| crystal | space group | system | method | result | lab value |
|---|---|---|---|---|---|
| H6 Ir1 Y1 | R-3m | - | GGA-PBEsol | formation energy -0.5 eV per atom | - |
| Ni1 Pt3 Ta6 | Amm2 | +0.75% biaxial strain in the (100) plane | GGA-PBEsol | density of states within about 0.2 eV of the Fermi level 0.778 states/eV per atom; energy relative to the unstrained cell 2.299 meV/atom; mean in-plane stress, positive in tension 2.899 GPa | - |
| beta-W-type Nb3In | - | - | MS0 | volume 18 Å³ per atom | volume 18.64 Å³/atom (diffraction) |
| Mn1 Ni1 Ta1 Ti1 | F-43m | -1% biaxial strain in the (001) plane | HSE06 hybrid DFT | calculated band gap 0.0 eV | - |